Computed values

Task: estimate the MS2 result for orthorhombic BaPbSn2O6 (space group #38).
Answer: theoretical energy band gap 1.09 eV

Task: estimate the rev-vdW-DF2 result for Sn3CdO4 (space group Cm) (on the lattice of Sn3GeO4).
Answer: theoretical energy band gap 0.55 eV

Task: estimate the TPSS result for rhombohedral Sc2In2GaN5 (space group #160) ((0001)-plane biaxial strain: -0.75%).
Answer: theoretical energy band gap 1.79 eV

Task: estimate the LDA result for ScGa2In3N6 (space group C2/m) (+3% uniaxial strain along [001]).
Answer: theoretical energy band gap 0.90 eV

Experimentally, Ba0.5Sr0.5TiO3 (alloy, Pm-3m) has an optical gap of 3.96 eV (film).
Q: What does GLLB-SC give for rhombohedral BaSrTi2O6 (space group #160)?
A: The theoretical energy band gap is 4.44 eV.

Q: What does HSEsol give for orthorhombic CsBiSeTe (space group #25)?
A: The theoretical energy band gap is 0.39 eV.

Task: estimate the r²SCAN result for monoclinic HfTiSi4 (space group #13).
Answer: theoretical energy band gap 0.00 eV

Task: estimate the LDA result for trigonal TiSiC2 (space group #156) (in the HfSiC2 lattice).
Answer: theoretical energy band gap 0.54 eV

In experiments on PtAl2 (Fm-3m), the band gap is 0 eV (a metal, no gap).
Q: What does LDA give for CaF2-type PtAl2?
A: The theoretical energy band gap is 0.00 eV.

Task: estimate the PBE result for NbTiCo4 (space group F-43m).
Answer: theoretical energy band gap 0.00 eV

Q: What does HSEsol give for monoclinic CdHgCl2Br2 (space group #6)?
A: The theoretical energy band gap is 2.88 eV.

Q: What does PBEsol+D3(BJ) give for tetragonal InGaAl2N4 (space group #82)?
A: The theoretical energy band gap is 2.05 eV.

Q: What does HSE06@PBE give for monoclinic ZnCdIn4Se8 (space group #5)?
A: The theoretical energy band gap is 1.75 eV.

In the lab, SnS1.25Se0.75 (alloy, P-3m1) shows an optical gap of 1.71 eV (300 K, piezoreflectance).
Q: What does HSE06@PBE give for monoclinic Sn4S5Se3 (space group #8) (ordered Cm structure with 46% unlike-atom pairs)?
A: The theoretical energy band gap is 1.28 eV.

Task: estimate the GW (G0W0 from LDA) result for trigonal Y2InN3 (space group #164) (at a pressure of 10 GPa).
Answer: theoretical energy band gap 2.16 eV

Experiment gives Cd4HgTe5 (alloy, F-43m) a band gap of 1.05 eV (300 K, optical transmission).
Q: What does r²SCAN+D4 give for rhombohedral Cd4HgTe5 (space group #160)?
A: The theoretical energy band gap is 0.67 eV.

In experiments on BN (zinc blende, F-43m) at ambient pressure, the band gap is 6.1 eV (indirect).
Task: estimate the mBJ+SOC result for BN (space group F-43m) (at 4.5 GPa).
Answer: theoretical energy band gap 5.79 eV

Q: What does HSE06@PBE give for Al3B4N7 (space group Cm)?
A: The theoretical energy band gap is 4.11 eV.

Task: estimate the PBE0@PBE result for orthorhombic Al3PAs2 (space group #44).
Answer: theoretical energy band gap 2.73 eV

Q: What does r²SCAN give for Zn4SSe2Te (space group Cm)?
A: The theoretical energy band gap is 1.57 eV.

Task: estimate the PBE result for orthorhombic Mn2FeCo3Ni6 (space group #25) (under biaxial strain of +1.6% in the (001) plane, other dimensions fixed).
Answer: theoretical energy band gap 0.00 eV

Q: What does LDA give for ScVO2Se2 (space group P-6m2)?
A: The theoretical energy band gap is 0.00 eV.

Task: estimate the PBEsol result for tetragonal Ba2CuWO6 (space group #139).
Answer: theoretical energy band gap 0.00 eV

Task: estimate the HSE06@PBE result for monoclinic Ge8S2Se5Te (space group #6) (uniaxial [100] strain of -2%).
Answer: theoretical energy band gap 0.95 eV